Compound  Space group  System  Theory  Remark  Result  measured
In3GaP4 (indium gallium phosphide)  P3m1  +2% uniaxial strain along [1-100]  DFT-PBEsol  -  cell volume per atom 24 Å3/atom  -
Pt3AlPb2I2 (platinum aluminum lead iodide)  Imm2  -  rev-vdW-DF2  -  average DOS within approximately ±0.2 eV of the Fermi level 0.391 states/eV per atom  -
Be2TiGeO6  R3  -  MACE-MPA-0 (machine-learned potential)  without LO-TO splitting  highest phonon wavenumber at q = 0 (without LO–TO splitting) 710 1/cm  -
Hg2SSe  R-3m  -  DFT (LDA)  -  average DOS within approximately ±0.2 eV of the Fermi level 0.429 states/eV per atom; avg. Fermi velocity v_F 5.479 10⁵ m/s; Voigt–Reuss–Hill shear modulus 29.90 GPa; Young's modulus (Voigt–Reuss–Hill average) 81.22 GPa; stiffness matrix element C33 124.5 GPa; stiffness matrix element C44 39.60 GPa  -
AlB2-type MgB2  -  -  DFT-PBE  -  ρλ perpendicular to the c-axis 8.469 10⁻¹⁶ Ω m²; ρ_0 × λ (∥ c) 10.87 10⁻¹⁶ Ω m²  -
KHAs2O6  P2_1/c  +2.4% biaxial strain in the (100) plane  HSE06@PBE  -  calculated band gap 4.4 eV  -
VNbO4  Pbcn  -  SevenNet-0 (machine-learned potential)  -  ΔE relative to Pc -3.52 meV atom⁻¹  -
wurtzite InN  P63mc  -  rVV10  -  ΔE_f 0.0 eV per atom  formation enthalpy -4.8 kcal/mol (298 K)
ZnS (zinc sulfide)  P3m1  -3.6% biaxial strain in the (0001) plane  DFT-r2SCAN  doubtful  energy relative to the unstrained structure 27.37 meV atom⁻¹  -
baddeleyite (ZrO2)  -  +2% uniaxial strain along [010], other dimensions held  DFT-r2SCAN  doubtful: it includes the strain energy of another functional's geometry  energy relative to the unstrained structure 1.035 meV atom⁻¹  -
TlTiOSe  Pmm2  -  PW91+U  -  average DOS within approximately ±0.2 eV of the Fermi level 0.378 states/eV per atom; avg. Fermi velocity v_F 3.840 10⁵ m/s; electron spin polarization in an energy window around E_F 45.96 %; largest atomic spin magnetic moment 0.364 μ_B  -
BaSrSnTiO6  Pmmm  +1.5% uniaxial strain along [001]  DFT-PBEsol  -  electron band mass 0.40 m_0  -
Mo4S3Te5  Pm  +3% biaxial strain in the (001) plane, other dimensions held  PBE+D3(BJ)  -  mean nearest-neighbour (NN) spacing 2.549 Å; shortest Mo–neighbor distance in the first coordination shell 2.403 Å; largest Mo–ligand distance in the first coordination shell 2.746 Å  -
HfW  Pm-3m  -  DFT-PBEsol  -  average DOS within approximately ±0.2 eV of the Fermi level 1.523 states/eV per atom; avg. Fermi velocity v_F 5.152 10⁵ m/s; ΔE relative to P4/mmm -161.0 meV atom⁻¹  -
Li2La2Ti3Se10  I4/mmm  at 4 GPa  DFT-PBEsol  -  cell volume per atom 20 Å3/atom  -
Mg3BIn  Pm-3m  -  MACE-MPA-0 (machine-learned potential)  -  ΔE_f 0.2 eV per atom  -
Ni-Al compound NiAl2  P-3m1  -  SevenNet-0 (machine-learned potential)  without LO-TO splitting  highest phonon wavenumber at q = 0 (without LO–TO splitting) 394 1/cm  -
GaBP2  P-4m2  at 15 GPa  DFT-PBEsol  -  cell volume per atom 14 Å3/atom  -
In4P2AsSb  R3m  -  MACE-MPA-0+D3(BJ) (machine-learned potential)  doubtful: the cell is unstable against strain in DFT  Voigt–Reuss–Hill shear modulus 19.91 GPa; Young's modulus (Voigt–Reuss–Hill average) 53.63 GPa; stiffness matrix element C11 92.65 GPa; stiffness matrix element C12 44.59 GPa; stiffness matrix element C13 38.74 GPa; stiffness matrix element C33 94.43 GPa  -
kesterite Cu2ZnSnSe4  I-4  +2% biaxial strain in the (001) plane  DFT-PBE  -  energy relative to the unstrained structure 3.761 meV atom⁻¹; mean in-plane normal stress in the tension-positive convention 1.264 GPa  -
smithsonite (ZnCO3)  R-3c  +2.25% biaxial strain in the (0001) plane  DFT (LDA)  -  calculated band gap 3.6 eV  -
Sc2GaAlO6 (scandium gallium aluminum oxide)  P-6m2  -3.6% biaxial strain in the (0001) plane  DFT-HSE06  -  calculated band gap 5.2 eV  -
BaAg2SnS4 (barium silver tin sulfide)  I222  -  DFT-PBE  -  unit cell dimension a 6.851 Å; lattice parameter b 7.366 Å; cell length c 8.312 Å; density 4.751 g cm⁻³; mean nearest-neighbour (NN) spacing 2.553 Å; shortest S–neighbor distance in the first coordination shell 2.430 Å  a = 6.885, b = 7.122, c = 8.136 Å (single crystal, single-crystal X-ray diffraction, on the paper's own axes), density 5.003 g/cm³ (orthorhombic, single crystal, X-ray density)
α-MnS  Fm-3m  -  DFT-PBE  not the ground state  cell volume per atom 17 Å3/atom  volume 17.82 Å³/atom (diffraction)